DFT results

1. BaPbZrNbO₆ (P4₂/mmc): GGA-PBEsol crystal density 7.465 g/cc, mean NN distance 2.201 Å, a-axis lattice constant 5.811 Å, cell parameter along the c axis 8.228 Å
2. ZrSi₇C₈ (P3m1): GGA-PBE crystal density 3.558 g/cc, mean NN distance 1.916 Å, a-axis lattice constant 3.148 Å, cell parameter along the c axis 20.88 Å, average distance from the Zr site to its 4 nearest neighbors 2.125 Å
3. P2OSe2 (P4/nmm): PBE+D3(BJ) crystal density 4.768 g/cc, mean NN distance 2.240 Å, a-axis lattice constant 3.533 Å, cell parameter along the c axis 13.16 Å, mean radius of the first coordination shell around the phosphorus site 2.297 Å
4. Mo₃AlC₂ MAX phase: GGA-PBEsol crystal density 7.677 g/cc, mean NN distance 2.216 Å, a-axis lattice constant 3.031 Å, cell parameter along the c axis 18.43 Å, mean radius of the first coordination shell around the molybdenum site 2.128 Å
5. ReSeTe (Pm): PBE+D3(BJ) crystal density 9.764 g/cc, mean NN distance 2.577 Å, a-axis lattice constant 6.091 Å, b-axis lattice constant 3.316 Å, cell parameter along the c axis 13.35 Å, ∠(a, c) of the conventional cell 97.73 deg
6. Mg₃S₂Se (P3̄m1): PBE+D3(BJ) crystal density 3.324 g/cc, mean NN distance 2.608 Å, a-axis lattice constant 3.705 Å, cell parameter along the c axis 9.078 Å, average distance from the Mg site to its 2 nearest neighbors 2.596 Å
7. VSiC₂ (P3m1): GGA-PBEsol crystal density 3.959 g/cc, mean NN distance 1.897 Å, a-axis lattice constant 3.107 Å, cell parameter along the c axis 10.34 Å, average distance from the V site to its 4 nearest neighbors 1.938 Å
8. thortveitite-type Cd2As2O7 (C2/m): GGA-PBEsol crystal density 5.354 g/cc, mean NN distance 1.789 Å, a-axis lattice constant 6.970 Å, b-axis lattice constant 9.060 Å, cell parameter along the c axis 4.882 Å, ∠(a, c) of the conventional cell 101.7 deg [measured: a = 6.945, b = 9.037, c = 4.853 Å (X-ray diffraction, on the paper's own axes)]
9. TiReSe4 (P-6m2): PBE+D3(BJ) crystal density 7.521 g/cc, mean NN distance 2.534 Å, a-axis lattice constant 3.394 Å, cell parameter along the c axis 12.17 Å, average distance from the Ti site to its 6 nearest neighbors 2.545 Å
10. silver iodide (Fm3̄m): GGA-PBEsol crystal density 7.225 g/cc, mean NN distance 2.999 Å, a-axis lattice constant 5.999 Å, average distance from the I site to its 6 nearest neighbors 2.999 Å [measured: AgI (β, wurtzite, P63mc): density = 5.67 g/cm³]
11. Cs₂NaPb₃I₉ (P3̄m1): GGA-PBE crystal density 4.375 g/cc, mean NN distance 3.399 Å, a-axis lattice constant 9.016 Å, cell parameter along the c axis 11.06 Å, average distance from the Na site to its 12 nearest neighbors 4.439 Å
12. CsRbHfI₆ (F4̄3m): GGA-PBEsol crystal density 5.076 g/cc, mean NN distance 3.104 Å, a-axis lattice constant 11.49 Å, average distance from the Hf site to its 6 nearest neighbors 2.830 Å
13. La₂CoHfO₆ (Fm3̄m): GGA-PBE (remark: not the ground state) crystal density 7.705 g/cc, mean NN distance 2.175 Å, a-axis lattice constant 8.077 Å, average distance from the Hf site to its 6 nearest neighbors 2.038 Å
14. MoSb (P-6m2): GGA-PBEsol crystal density 9.386 g/cc, mean NN distance 2.710 Å, a-axis lattice constant 3.525 Å, cell parameter along the c axis 3.580 Å, average distance from the Sb site to its 6 nearest neighbors 2.710 Å
15. ordered Al₀.₂₅Ga₀.₇₅P (P4̄3m), (001) in-plane biaxial strain of +2.4%: GGA-PBEsol crystal density 3.613 g/cc, mean NN distance 2.377 Å, shortest P–neighbor distance in the first coordination shell 2.376 Å, first-shell P bond distance (max.) 2.380 Å, out-of-plane strain ε_⊥ for the (001) orientation -2.282 %
16. MgO (Fm-3m): GGA-PBEsol crystal density 3.567 g/cc, mean NN distance 2.109 Å, a-axis lattice constant 4.218 Å, average distance from the O site to its 6 nearest neighbors 2.109 Å [measured: density = 3.6 g/cm³ (periclase, specific gravity), a = 4.2 Å (rock salt, powder XRD)]
17. CaSrNb2O6 (P4/mmm): GGA-PBEsol crystal density 5.315 g/cc, mean NN distance 2.159 Å, a-axis lattice constant 4.000 Å, cell parameter along the c axis 7.998 Å, average distance from the Nb site to its 6 nearest neighbors 2.000 Å
18. NiCr2S4 (Fd-3m): GGA-PBEsol (remark: doubtful) crystal density 4.445 g/cc, mean NN distance 2.202 Å, a-axis lattice constant 9.545 Å, average distance from the Cr site to its 6 nearest neighbors 2.341 Å
19. LiAg₂P (Fm3̄m): GGA-PBEsol crystal density 6.959 g/cc, mean NN distance 2.699 Å, a-axis lattice constant 6.233 Å, average distance from the P site to its 8 nearest neighbors 2.699 Å
20. TlCN2 (P63/mmc): GGA-PBEsol crystal density 6.350 g/cc, mean NN distance 1.567 Å, a-axis lattice constant 3.848 Å, cell parameter along the c axis 9.966 Å, average distance from the Tl site to its 6 nearest neighbors 2.551 Å
21. TiAl3-type TaPd₃: GGA-PBEsol crystal density 13.91 g/cc, mean NN distance 2.739 Å, a-axis lattice constant 3.874 Å, cell parameter along the c axis 7.957 Å, average distance from the Pd site to its 12 nearest neighbors 2.764 Å [measured: a = 3.89 Å (TiAl3 type (DO22))]
22. CsLiTa2O6 (Fm-3m): GGA-PBEsol crystal density 7.629 g/cc, mean NN distance 2.178 Å, a-axis lattice constant 8.044 Å, average distance from the Cs site to its 3 nearest neighbors 2.844 Å
23. ordered PbS₀.₅Se₀.₅ (Fd3̄m): GGA-PBE crystal density 7.646 g/cc, mean NN distance 3.037 Å, a-axis lattice constant 12.22 Å
24. Li2PdO2 (C2/c): GGA-PBE crystal density 4.657 g/cc, mean NN distance 1.980 Å, a-axis lattice constant 5.031 Å, b-axis lattice constant 9.172 Å, cell parameter along the c axis 4.862 Å, ∠(a, c) of the conventional cell 104.5 deg [measured: Li2PdO2 (phase not stated): density = 4.87 g/cm³ (orthorhombic)]
25. SbBP₂ (P3̄m1): rev-vdW-DF2 crystal density 4.582 g/cc, mean NN distance 2.125 Å, a-axis lattice constant 3.235 Å, average distance from the P site to its 3 nearest neighbors 2.097 Å
26. PbSrZr2O6 (Fm-3m): GGA-PBEsol crystal density 6.729 g/cc, mean NN distance 2.239 Å, a-axis lattice constant 8.271 Å, average distance from the Zr site to its 6 nearest neighbors 2.068 Å
27. beta-gallium telluride: PBE+D3(BJ) crystal density 5.476 g/cc, mean NN distance 2.563 Å, a-axis lattice constant 4.073 Å, cell parameter along the c axis 16.66 Å, shortest interatomic distance involving Ga 2.447 Å [measured: a = 4.06, c = 16.96 Å (GaS type); GaTe (monoclinic, C2/m): density = 5.44 g/cm³]
28. SrTaNO₂ (Pmc2₁): GGA-PBEsol crystal density 7.989 g/cc, mean NN distance 2.081 Å, a-axis lattice constant 3.966 Å, b-axis lattice constant 5.742 Å, cell parameter along the c axis 5.742 Å, shortest interatomic distance involving Ta 1.903 Å
29. manganese (Fm3̄m): GGA-PBEsol crystal density 8.814 g/cc, mean NN distance 2.446 Å, a-axis lattice constant 3.459 Å, average distance from the Mn site to its 12 nearest neighbors 2.446 Å [measured: Mn (I-43m): density = 7.43 g/cm³]
30. InGa₃Al₂Sb₆ (Cm): GGA-PBE crystal density 4.925 g/cc, mean NN distance 2.703 Å, a-axis lattice constant 23.11 Å, b-axis lattice constant 4.452 Å, cell parameter along the c axis 7.705 Å, ∠(a, c) of the conventional cell 109.4 deg
31. orthorhombic zinc monoantimonide (Pbca): DFT-LDA crystal density 6.715 g/cc, mean NN distance 2.604 Å, a-axis lattice constant 6.106 Å, b-axis lattice constant 7.588 Å, cell parameter along the c axis 7.991 Å, average distance from the Zn site to its 5 nearest neighbors 2.672 Å [measured: density = 6.383 g/cm³, a = 6.218, b = 7.741, c = 8.115 Å (diffraction, on the paper's own axes)]
32. YSc₃AlN₅ (R3m): GGA-PBEsol crystal density 4.747 g/cc, mean NN distance 2.219 Å, a-axis lattice constant 3.173 Å, cell parameter along the c axis 38.61 Å, average distance from the Al site to its 6 nearest neighbors 2.145 Å